Computed values

Calculations on SrHgPBr (Pmm2, no. 25) (uniaxial strain ∥ [001]: +2%) with PBE yield a longest distance from Sr to its first shell of neighbours of 3.263 Å.

With PBE+D3(BJ), we obtain for Au$_{2}$SO$_{4}$ (gold(I) sulfate) (Fddd, no. 70) (remark: doubtful) a hole mass (harmonic mean over directions) of 1.231 m_e.

Calculations on 2H-silver ((11-20) plane strained biaxially by +1.5%) with r2SCAN yield a volume of 18 Å³/atom. Experimentally, unstrained Ag (P63/mmc) has a volume of 17.81 Å³/atom (diffraction).

With vdW-DF, we obtain for HfTe$_{2}$ (hafnium ditelluride) (P-3m1, no. 164) (remark: without LO-TO splitting) a top optical phonon of 170 cm-1.